We ran rigid-ion Morse (force field) on Ba2TiSnO6 (No. 123) and found that its mean atomic volume is 13 Å³/atom.

We ran DFT-r2SCAN on CuGaOSe (P3m1) (at 5 GPa) and found that its mean atomic volume is 16 Å³/atom.

We ran rSCAN on an atomically thin sheet of ordered SnS0.5Se1.5 (remark: doubtful) and found that its ionization potential (IP) is 6.5 eV.

When Cu8Al (C2/m) is calculated with PET-OMat-S (machine-learned potential), the mean atomic volume is 12 Å³/atom.

When Ta2TiGe3C6 (P3m1) is calculated with SCAN, the mean density of states in a window of roughly ±0.4 eV centred on EF is 0.283 states/eV per atom.

When C22H12S2 (No. 4) (at a pressure of 2 GPa) is calculated with r2SCAN+D3(BJ), the mean atomic volume is 9 Å³/atom. Experimentally, C22H12S2 (P21) at ambient pressure has a volume of 10.66 Å³/atom (293 K, diffraction).

We ran DFT-r2SCAN on K2PdS2 (No. 55) and found that its electron effective mass is 0.82 m₀.

When Ca2AsH (No. 129) (lattice parameters set to Ca2SbH values) is calculated with DFT-PBEsol, the bulk modulus B is 28 GPa.

We ran DFT-r2SCAN on Be3PbS4 (No. 215) and found that its softest optical mode frequency at q = 0 (negative if unstable) is 95.21 1/cm.

When CaMg3La2Ir4 (No. 21) is calculated with DFT-HSE06, the mean density of states in a window of roughly ±0.2 eV centred on EF is 0.351 states/eV per atom.

When V2Pt3 (No. 71) (at a pressure of 6 GPa) is calculated with DFT-r2SCAN, the mean density of states in a window of roughly ±0.2 eV centred on EF is 0.774 states/eV per atom.

We ran HISS on Ta3Mo5 (No. 44) and found that its mean density of states in a window of roughly ±0.2 eV centred on EF is 0.396 states/eV per atom.

When ZrAu2Al (No. 194) ((0001) in-plane biaxial strain of -2.4%) is calculated with LAK, the mean density of states in a window of roughly ±0.2 eV centred on EF is 0.512 states/eV per atom.

We ran DD-RSH-CAM on Mg2CuScS4 (No. 38) and found that its calculated Eg is 2.4 eV.

We ran WC on Ti2VSi2 (No. 127) and found that its mean density of states in a window of roughly ±0.2 eV centred on EF is 0.556 states/eV per atom.

When Ca3MgW4O16 (No. 5) is calculated with MACE-MPA-0 (machine-learned potential), the mean atomic volume is 13 Å³/atom.